DFT results

LDA predicts that MnFePtNi (Cmmm) has a near-Fermi-level density of states (DOS, window half-width ≈ 0.2 eV) of 1.508 states/eV per atom, a DOS spin polarization near E<sub>F</sub> of 10.49 % and a maximum local spin moment of 2.688 μB.

GGA-PBEsol gives rock-salt rubidium fluoride (Fm-3m) a volume per atom of 22.3 Å³ per atom. In the lab, RbF (Fm-3m) shows a volume of 22.43 Å³/atom (diffraction).

PET-OMat-S (machine-learned potential) gives ZrTi3O8 (C222) (-2.4% uniaxial strain along [001]) a volume per atom of 12.4 Å³ per atom.

PET-OMat-S+D3(BJ) (machine-learned potential) predicts that TaSbV2O10 (P4) has a volume per atom of 13.0 Å³ per atom.